compound  space group  system  lab value  method  remark  result
HfZn3Ga3  R-3m  (0001) biaxial strain, ε = -0.5%  -  r2SCAN meta-GGA  -  density of states within about 0.2 eV of the Fermi level 0.249 states/eV per atom; energy relative to the unstrained cell 0.628 meV/atom; mean in-plane stress, positive in tension -1.186 GPa
TaWMoN3  R3  -  -  vdW-DF2  doubtful: it includes the strain energy of another functional's geometry  formation energy -0.57 eV/atom
ordered Nb3Al0.5Ga0.5C  Amm2  +3% (010) biaxial strain, out-of-plane dimension fixed  -  DFT (PBEsol)  -  energy relative to the unstrained cell 33.25 meV/atom; mean in-plane stress, positive in tension 11.27 GPa
ordered LiSn0.5Ge0.5S2  Cm  -1.5% (100) biaxial strain, out-of-plane dimension fixed  -  HSE06 hybrid DFT  -  theoretical band gap 2.72 eV
Fe3CoPt2  P2/m  -3.6% (010) biaxial strain, out-of-plane dimension fixed  -  DFT (PBEsol)  -  density of states within about 0.2 eV of the Fermi level 0.657 states/eV per atom; spin polarisation near the Fermi level -24.17 %; largest spin moment on one atom 2.673 μB; mean in-plane stress, positive in tension -23.77 GPa
C8H8BrNO2  P21  -  volume = 10.97 Å³/atom (296 K, diffraction)  rVV10  -  volume 10.2 Å³/atom
NbIr  Pmma  -  -  WC  -  reflectance at 589 nm 58.42 %; refractive index at 589 nm 3.933; extinction coefficient at 589 nm 3.674; refractive index at 193 nm 1.260; extinction coefficient at 193 nm 2.799
Sr6CTeCl6  P4/mmm  -  -  GAM  -  elastic constant C44 12.17 GPa; Poisson's ratio (Hill average) 0.252; longitudinal speed of sound in a polycrystal 4.082 km/s; transverse speed of sound in a polycrystal 2.350 km/s; elastic Debye temperature 243.1 K
CaMgO4  P21/c  ordering with P-1 symmetry, 67% of pairs unlike  -  r2SCAN meta-GGA  -  volume 11.1 Å³/atom
CH2N4  P1  -  -  GAM  -  electron effective mass 2.04 m_e
Zn6Te5Se  C2/m  -  -  SevenNet-0 (machine-learned potential)  -  volume 23.2 Å³/atom
Ba3RhC3N3  P63/m  -  -  HSE06 hybrid DFT  -  theoretical smallest direct gap 1.552 eV
Hf2NiSi2  C2/m  -  -  DFT (PBEsol)  -  elastic Debye temperature 395.9 K
Ga2Se2Te  I41md  (001) biaxial strain, ε = +1.5%  -  HSE06 hybrid DFT  -  strain normal to the (001) plane -0.791 %
C4H8N2O2Se  P-1  -  -  r2SCAN+D3(BJ)  doubtful  hole mass (harmonic mean over directions) 3.661 m_e
C16H24F4CuN2  C2  -  -  optB86b-vdW+U  -  largest spin moment on one atom 0.758 μB
AgSnTlS3  Cmcm  +1.6% biaxial strain in the (001) plane, other dimensions held  -  WC  -  theoretical smallest direct gap 0.451 eV
Ni5Li2Sn  I4/mmm  -  -  v2-sregTM  -  density of states within about 0.2 eV of the Fermi level 0.560 states/eV per atom
CoFeBi2O8  Cmmm  +1.5% biaxial strain in the (100) plane  -  r2SCAN meta-GGA  -  lattice constant a 6.458 Å; lattice constant b 6.629 Å; lattice constant c 6.668 Å; density 7.687 g/cm³; mean distance to the nearest neighbour 1.934 Å; shortest distance from Bi to its first shell of neighbours 2.146 Å
Y2AgCd  P4/mmm  (001) biaxial strain, ε = +3.6%  -  BLYP  -  volume 26.6 Å³/atom
Y3RhAgPdGa3  P-6  uniaxial strain ε = -1.5% along [11-20]  -  r2SCAN+D3(BJ)  -  volume 19.4 Å³/atom
ordered Ta1.5Nb0.5O5  Cm  -  -  GLLB-SC  doubtful  hole mass (harmonic mean over directions) 2.407 m_e
InSbH6  Fm-3m  -  -  HSE06 hybrid DFT  -  theoretical band gap 0.00 eV
Y5AgSe8  I-4  shear strain of +3.38% between the [001] and [100] directions  -  WC  -  theoretical smallest direct gap 1.723 eV
CdGaAlSe3Te  P1  -  -  MS2  doubtful: it includes the strain energy of another functional's geometry  formation energy -0.66 eV/atom
ordered In0.5Ga0.5P  P3m1  (0001) biaxial strain, ε = -1.5%  -  GFN1-xTB (tight binding)  -  volume 23.7 Å³/atom
Cd2Ge3O8  C2/m  uniaxial strain ε = +1.2% along [100]  -  DFT (PBEsol)  -  electron effective mass 0.23 m_e
SnC9Si2  P-4m2  uniaxial strain ε = +3.6% along [110]  -  LAK  -  theoretical smallest direct gap 0.505 eV
CoPt2Zn  P4mm  at the lattice parameters of CoNi2Zn  -  MVS  -  density of states within about 0.2 eV of the Fermi level 0.536 states/eV per atom; mean Fermi velocity 5.276 10⁵ m/s; spin polarisation near the Fermi level -49.33 %; largest spin moment on one atom 1.534 μB
NbWGe2Si2  C2/m  -  -  r2SCAN meta-GGA  -  density of states within about 0.2 eV of the Fermi level 0.244 states/eV per atom
ordered Ba0.5Sr0.5PbS2  P2/m  at the lattice parameters of BaSrPb2Se4  -  RS-DDH  -  theoretical smallest direct gap 2.518 eV
Rh2Pt7  P-31m  -  -  HISS  -  theoretical band gap 0.00 eV